First-principles data

YZr2Al6 (P6/mmm) / MACE-MPA-0 (machine-learned potential) / lowest Γ-point phonon frequency excluding acoustic modes (imaginary reported as negative) 116.7 1/cm
BNbO4 (F-43m, no. 216), (001)-plane biaxial strain: +2% / PBEsol (remark: without LO-TO splitting) / highest phonon wavenumber at q = 0 (without LO–TO splitting) 1097 1/cm
ordered Mg0.5Zn0.5S (P-4m2, no. 115) / DD-r2SCANH / computed bandgap energy 4.51 eV
NaCl-type gallium(III) nitride, (110)-plane biaxial strain: +1.5% / r2SCAN+D4 / mean atomic volume 9.5 Å³ per atom [experiment: unstrained GaN (P63mc): volume = 11.52 Å³/atom (diffraction)]
Na4BaP2 (R-3m) / r2SCAN+SOC / electron effective mass 0.18 m₀
Cd2O6PY (R-3, no. 148) / vdW-DF3-opt2 / hole effective mass (harmonic mean over directions) 3.285 m₀
wurtzite cadmium sulphide (P63mc, no. 186), uniaxial strain ε = -2.25% along [1-100] / Stillinger-Weber (force field) / mean atomic volume 24.5 Å³ per atom [experiment: unstrained CdS (P63mc): volume = 25.12 Å³/atom (diffraction)]
silver tetrathiophosphate (I-42m, no. 121) / GW (G0W0@PBEsol) / computed direct gap Eg,dir 2.148 eV [experiment: Ag3PS4 (Pmn21): optical gap = 2.43 eV (at room temperature, by diffuse reflectance)]
GaMg3 (Pm-3m, no. 221) / optPBE-vdW / mean atomic volume 20.7 Å³ per atom
Ba2CaPbS4 (P2/m, no. 10) / r2SCAN+rVV10 (remark: doubtful) / hole effective mass (harmonic mean over directions) 0.625 m₀
CaCu2Ni (R3m, no. 160) / PET-OMat-S (machine-learned potential) / E_form -0.09 eV/atom
ordered Mg0.5Zn0.5S0.75Te0.25 (P3m1, no. 156), under an applied pressure of 2 GPa / PET-MAD-S 1.6 (machine-learned potential) / mean atomic volume 22.6 Å³ per atom
PbVZr (I4/mmm, no. 139) / HSE06 / elastic constant C33 193.7 GPa / elastic constant C44 64.04 GPa / νH 0.330
Al4CuPdSc2 (Amm2, no. 38) / r²SCAN / density of states N(E) averaged over approximately EF ± 0.2 eV 0.287 states/eV per atom
As2Ga7P2Sb3 (I-4m2, no. 119) / PBEsol / lowest Γ-point phonon frequency excluding acoustic modes (imaginary reported as negative) 40.20 1/cm / direction-averaged lattice contribution to the thermal conductivity at 300 K 14.72 W/m-K / phonon thermal conductivity κph in the plane normal to c at 300 K 17.70 W/m-K / orientation-averaged phonon thermal conductivity at 300 K for isotopically pure material 14.99 W/m-K
cubic hafnium(IV) nitride, uniaxial strain ε = +1.5% along [110] / r²SCAN / strain energy 1.897 meV per atom / uniaxial tensile stress (negative in compression) 3.525 GPa
BaAg2GeSSe3 (P1), +2% uniaxial strain along [100], other dimensions held / PET-OMat-S (machine-learned potential) / lowest Γ-point phonon frequency excluding acoustic modes (imaginary reported as negative) 32.49 1/cm
AgAu3Li4Se4 (C2/m, no. 12) / r²SCAN (remark: doubtful: it relaxed to a cell whose proportions differ from the given one's by over 8%) / E_form -0.73 eV/atom
Br2Pb2Se (R-3m, no. 166) / r2SCAN+rVV10 (remark: without LO-TO splitting) / highest phonon wavenumber at q = 0 (without LO–TO splitting) 143 1/cm
AlMo (Cm, no. 8) / HSE06 (remark: doubtful: it includes the strain energy of another functional's geometry) / E_form -0.15 eV/atom
AuInPt (Imma, no. 74) / rVV10 (remark: doubtful: it includes the strain energy of another functional's geometry) / E_form -0.21 eV/atom
In2NP (P3m1) / r²SCAN / unit cell dimension a 3.845 angstrom / c-axis lattice parameter 19.05 angstrom / crystal density 5.607 g/cm^3 / mean NN distance 2.287 angstrom / shortest N–neighbor distance in the first coordination shell 2.156 angstrom / longest N–X distance (X = first-shell neighbor) 2.293 angstrom
BiBrCa4Te2 (I4/mmm, no. 139), under an applied pressure of 1.5 GPa / HSE06 / computed direct gap Eg,dir 1.676 eV
NiPt5Fe2 (I4/mmm) / EAM (force field) (remark: without LO-TO splitting) / highest phonon wavenumber at q = 0 (without LO–TO splitting) 221 1/cm